Calculations on ZrNbCN [R3m] with DFT-PBEsol yield a unit-cell parameter a of 3.184 Å, a c of 15.66 Å, a mass density of 7.614 g cm⁻³, a mean distance to the closest neighbouring atom of 2.233 Å and a minimum interatomic distance of 2.204 Å.

Calculations on Ni6GeSi [P4/mmm] with DFT-PBE yield a unit-cell parameter a of 3.543 Å, a c of 7.085 Å, a mass density of 8.454 g cm⁻³, a mean distance to the closest neighbouring atom of 2.479 Å and a mean bond length at the Ge site for 12-fold coordination of 2.529 Å.

Calculations on Ge₃Si₃N₈ [R3, no. 146] with DFT-PBEsol yield a unit-cell parameter a of 9.372 Å and a c of 5.759 Å.

With DFT-PBE, we obtain for Mg₃ZnF₈ [Pmmm, no. 47] a unit-cell parameter a of 3.113 Å, a lattice constant b of 6.674 Å and a c of 6.687 Å.

With DFT-PBE, we obtain for YAlO3 [R-3c] a unit-cell parameter a of 5.311 Å, a c of 12.76 Å, a mass density of 5.237 g cm⁻³, a mean distance to the closest neighbouring atom of 1.977 Å and a mean bond length at the Y site for 3-fold coordination of 2.236 Å. In the lab, YAlO3 (Pnma) shows a density of 5.37 g/cm³ (298 K, Ce-activated).

Calculations on indium bismuthide [P4/nmm, no. 129] with DFT-PBE yield a unit-cell parameter a of 4.961 Å, a c of 5.087 Å, a mass density of 8.589 g cm⁻³, a mean distance to the closest neighbouring atom of 3.158 Å and a minimum interatomic distance of 3.158 Å. In experiments on InBi (P4/nmm), a = 4.963, c = 4.846 Å (87 K).

With DFT-r2SCAN, we obtain for YLuCl6 [P-6] a unit-cell parameter a of 7.870 Å and a c of 3.737 Å.

With DFT-PBE, we obtain for MgCd₂HgSe₄ [Pmm2, no. 25] a unit-cell parameter a of 4.370 Å, a lattice constant b of 8.704 Å, a c of 6.159 Å, a mass density of 5.427 g cm⁻³, a mean distance to the closest neighbouring atom of 2.645 Å and a mean bond length at the Cd site for 4-fold coordination of 2.684 Å.

Calculations on a Pb substitutional on Sn in Cu₃Sn [P6₃/mmc, no. 194] (25% Pb doping) with DFT-r2SCAN yield a unit-cell parameter a of 5.590 Å, a c of 4.250 Å, an average distance from the dopant site to its 12 nearest neighbors of 2.791 Å and a per-atom volume change ΔV/V0 of 2.071 %.

Calculations on InGa₂SbAs₂ [P3m1, no. 156] with DFT (LDA) yield a unit-cell parameter a of 4.179 Å and a c of 10.25 Å.

Calculations on Sr₂SnZrO₆ [I4/m, no. 87] with DFT-r2SCAN yield a unit-cell parameter a of 5.742 Å, a c of 8.277 Å, a mass density of 5.855 g cm⁻³, a mean distance to the closest neighbouring atom of 2.174 Å and a mean bond length at the Sr site for 8-fold coordination of 2.748 Å.

Calculations on α-manganese(II) telluride with DFT-PBE yield a unit-cell parameter a of 4.101 Å and a c of 6.445 Å. In experiments on MnTe (P63/mmc), a = 4.164, c = 6.726 Å (diffraction).

With DFT-PBE, we obtain for double perovskite strontium zinc tungstate [P2₁/c, no. 14] a unit-cell parameter a of 5.684 Å, a lattice constant b of 5.688 Å, a c of 9.822 Å, a mass density of 6.669 g cm⁻³, a mean distance to the closest neighbouring atom of 2.079 Å and a β angle of the conventional unit cell of 125.3 degrees. Experimentally, it has a = 5.63, b = 5.606 Å (powder X-ray diffraction, on the paper's own axes).

Calculations on Ga2SeS [P3m1] with PBE+D3(BJ) yield a unit-cell parameter a of 3.682 Å, a c of 15.59 Å, a mass density of 4.545 g cm⁻³, a mean distance to the closest neighbouring atom of 2.409 Å and a mean interlayer spacing ⟨d⟩ of 7.796 Å.

Calculations on a Zr substitutional on Ti in TiMoAl₆ [P4/mmm, no. 123] (biaxial ε∥ = -1.2% on (001), doping level 1/4) with DFT-PBEsol yield a unit-cell parameter a of 3.745 Å, a c of 8.526 Å, an average distance from the dopant site to its 12 nearest neighbors of 2.804 Å and a per-atom volume change ΔV/V0 of 0.792 %.

With DFT-r2SCAN, we obtain for ZrTi₂N₃ [P-3m1, no. 164] a unit-cell parameter a of 3.087 Å and a c of 7.547 Å.

Calculations on rock-salt scandium phosphide with DFT-PBEsol yield a unit-cell parameter a of 5.254 Å. In the lab, ScP (Fm-3m) shows a = 5.312 Å (X-ray diffraction).

Calculations on η2-AlCu [C2/m] with DFT-PBE yield a unit-cell parameter a of 12.10 Å, a lattice constant b of 4.103 Å and a c of 6.921 Å.

Calculations on GeSi₂O₆ [C2, no. 5] with DFT-PBEsol yield a unit-cell parameter a of 8.661 Å, a lattice constant b of 4.924 Å, a c of 5.506 Å, a mass density of 3.180 g cm⁻³, a mean distance to the closest neighbouring atom of 1.638 Å and a mean bond length at the Ge site for 4-fold coordination of 1.743 Å.

With DFT-PBEsol, we obtain for InAlN₂ [P3m1, no. 156] a unit-cell parameter a of 3.304 Å, a c of 5.442 Å, a mass density of 5.481 g cm⁻³, a mean distance to the closest neighbouring atom of 1.953 Å and a minimum interatomic distance of 1.867 Å.

Calculations on a Hg substitutional on Cd (site 5 of 7) in Cd₇ZnSe₈ [P3m1, no. 156] (sublattice concentration 1/21) with DFT-PBEsol yield a unit-cell parameter a of 4.264 Å, a c of 27.99 Å, an average distance from the dopant site to its 4 nearest neighbors of 2.648 Å and a per-atom volume change ΔV/V0 of 0.139 %.

With DFT-PBEsol, we obtain for a P substitutional on O (site 4 of 4) in CuGaW₂O₈ [P2, no. 3] (sublattice concentration 1/16) a unit-cell parameter a of 4.745 Å, a lattice constant b of 6.732 Å, a c of 4.814 Å, an average distance from the dopant site to its 3 nearest neighbors of 2.277 Å and a per-atom volume change ΔV/V0 of 19.97 %.

Calculations on a Cd substitutional on In in Ag₆InSn [P4/mmm, no. 123] (sublattice concentration 1/4) with DFT-r2SCAN yield a unit-cell parameter a of 5.976 Å, a c of 4.155 Å, an average distance from the dopant site to its 12 nearest neighbors of 2.958 Å and a per-atom volume change ΔV/V0 of -0.303 %.

With DFT-PBEsol, we obtain for a Sb substitutional on S (site 3 of 4) in magnesium sulphide [P6₃mc, no. 186] (3.12% Sb doping) a unit-cell parameter a of 4.008 Å, a c of 26.27 Å, an average distance from the dopant site to its 4 nearest neighbors of 2.724 Å and a per-atom volume change ΔV/V0 of 1.308 %.

Calculations on K substituting for Sr in BaSrNb2O6 [Fm-3m] (1 in 4) with DFT-PBE yield a unit-cell parameter a of 8.182 Å, an average distance from the dopant site to its 12 nearest neighbors of 2.945 Å and a per-atom volume change ΔV/V0 of -0.375 %.

Calculations on Ti substituting for Nb in TaNbAsP [Imm2] (11.1% Ti) with DFT (LDA) yield a unit-cell parameter a of 3.331 Å, a lattice constant b of 3.380 Å, a c of 11.39 Å, an average distance from the dopant site to its 6 nearest neighbors of 2.520 Å and a per-atom volume change ΔV/V0 of -0.245 %.

With DFT-r2SCAN, we obtain for beta-NaS [P63/mmc] a unit-cell parameter a of 4.443 Å and a c of 10.18 Å. When it is measured, a = 4.494, c = 10.228 Å (β, Li2O2 type, X-ray diffraction).

Calculations on Rb2PdC2 [P-3m1] with DFT-r2SCAN yield a unit-cell parameter a of 5.392 Å, a c of 5.264 Å, a mass density of 3.776 g cm⁻³, a mean distance to the closest neighbouring atom of 2.167 Å and a minimum interatomic distance of 1.265 Å. Experiment gives it a = 5.357, c = 5.289 Å (298 K, neutron powder diffraction).

With PBE+D3(BJ), we obtain for YCl3 [C2/m] a unit-cell parameter a of 6.824 Å, a lattice constant b of 11.77 Å, a c of 6.306 Å, a mass density of 2.746 g cm⁻³, a mean distance to the closest neighbouring atom of 2.636 Å and a β angle of the conventional unit cell of 111.1 degrees. In experiments on YCl3 (C2/m), a = 6.92, b = 11.94, c = 6.44 Å (diffraction, on the paper's own axes) and the density is 2.67 g/cm³.

Calculations on a Si substitutional on Sb in GaAlSbBi [R3m, no. 160] (sublattice concentration 1/7) with DFT-PBE yield a unit-cell parameter a of 4.425 Å, a c of 21.83 Å, an average distance from the dopant site to its 4 nearest neighbors of 2.475 Å and a per-atom volume change ΔV/V0 of -2.579 %.

With DFT (LDA), we obtain for 2H-CuInO2 [P63/mmc] a unit-cell parameter a of 3.277 Å, a c of 11.43 Å, a mass density of 6.574 g cm⁻³, a mean distance to the closest neighbouring atom of 1.894 Å and a minimum interatomic distance of 1.804 Å.

With DFT-PBE, we obtain for a N substitutional on O (site 2 of 6) in Hf₂ZrTiO₈ [Pmm2, no. 25] (sublattice concentration 1/16) a unit-cell parameter a of 3.970 Å, a lattice constant b of 6.418 Å, a c of 9.508 Å, an average distance from the dopant site to its 2 nearest neighbors of 1.969 Å and a per-atom volume change ΔV/V0 of 0.664 %.